Computed values

| Formula | Space group | Case | Theory | Remark | Maximum zone-center phonon frequency (no LO-TO splitting) [cm⁻¹] | expt. |
|---|---|---|---|---|---|---|
| L12 AuCu3 | Pm-3m | - | LDA | without LO-TO splitting | 237 | - |
| HfInS2 | R-3m | - | PBEsol | without LO-TO splitting | 343 | - |
| PtNi5 | #187 | (0001) in-plane biaxial strain of -0.75% | r2SCAN | doubtful: the run may have ended in a false, metastable or unconverged electronic or spin state; without LO-TO splitting | 266 | - |
| InS | #166 | [11-20], [0001] shear strain component = +1.5% | r2SCAN+D3(BJ) | without LO-TO splitting | 296 | unstrained InS (Pnnm): highest zone-centre phonon = 317.6 cm⁻¹ (single crystal, 300 K, Raman scattering) |